First-principles data

8H hexagonal perovskite Ta3Ba4LiO12 / r²SCAN, corrected for spin-orbit coupling / computed Eg 3.63 eV
SrZrO3 (Pnma), on the r2SCAN structure / G₀W₀@r²SCAN / computed Eg 5.89 eV
In3AgK2Se6 (C2/c) / vdW-DF2 / computed Eg 0.70 eV
Sn2RbBr5 (I4/mcm) / vdW-DF2 / computed Eg 2.37 eV; vs experiment: optical gap 3.2 eV (powder, optical spectroscopy)
chalcopyrite FeAgSe2 / AM05 / computed Eg 0.00 eV; vs experiment: band gap 0.23 eV (chalcopyrite)
cubic diamond (C) / HSEsol / computed Eg 5.29 eV; vs experiment: band gap 5.45 eV (diamond)
perovskite SnCaO3 / HSE06+D3 / computed Eg 4.50 eV; vs experiment: band gap 4.4 eV (orthorhombic perovskite)
ferberite (WFeO4) (P2/c) / HSE06+D3 (remark: D3 may have made this false) / computed Eg 2.26 eV
tetragonal Na3SbS4 (P-421c) / RPBE / computed Eg 2.00 eV
antifluorite K2Se, geometry from r2SCAN plus rVV10 nonlocal correlation / DFT-HSE06 / computed Eg 3.05 eV
Ni3TeO6 (R3), using the r2SCAN+U-optimized structure / PBE0 / computed Eg 4.11 eV; vs experiment: band gap 2.6 eV (single crystal, optical transmittance)
rhombohedral PbCs4Br6 / SCAN / computed Eg 4.21 eV; vs experiment: optical gap 3.6 eV (powder, 295 K, diffuse reflectance)